Computed values

With GGA-PBEsol, we obtain for a sheet of Cl₂Se₂Zr an ionization potential of 5.90 eV.
With GGA-PBEsol, we obtain for K₂NaCdF₆ (potassium sodium cadmium fluoride) in I4/m, no. 87 (remark: without LO-TO splitting) a highest zone-center phonon frequency of 421 cm⁻¹.
Calculations on SmScSi (samarium scandium silicide) in I4/mmm, no. 139 with GGA-PBEsol yield a volume of 23.5 Å³ per atom. Experiment gives it a volume of 23.48 Å³/atom (diffraction).
Calculations on Y7CoIrTe2 in Cm with PBEsol+DMFT yield a largest lasting moment of a d shell in the paramagnet of 0.165 μB, a largest instantaneous moment of a d shell of 1.459 μB and a mass enhancement of the quasiparticles of 1.053.
With DFT-LDA, we obtain for YNiGe2 in Cmcm (remark: doubtful: it includes the strain energy of another functional's geometry) a formation energy of -0.73 eV per atom.
With r²SCAN, we obtain for the (010) surface of monoclinic wolframite-type copper tungstate (film thickness 5.5 Å) (remark: not the ground state) an electron affinity of 6.47 eV.
With HSE, we obtain for the (0001) surface of ZrTi₆Ge₄ (zirconium titanium germanide) in R3̄m, no. 166 (film thickness 21.1 Å) a computed band gap of 0.00 eV.
With GGA-PBEsol, we obtain for the (101̄0) surface of Ca-Mg-In compound CaMgIn in P6̄2m, no. 189 (film thickness 20.7 Å) (remark: doubtful) a density of states within about 0.2 eV of the Fermi level of 0.599 states/eV per atom.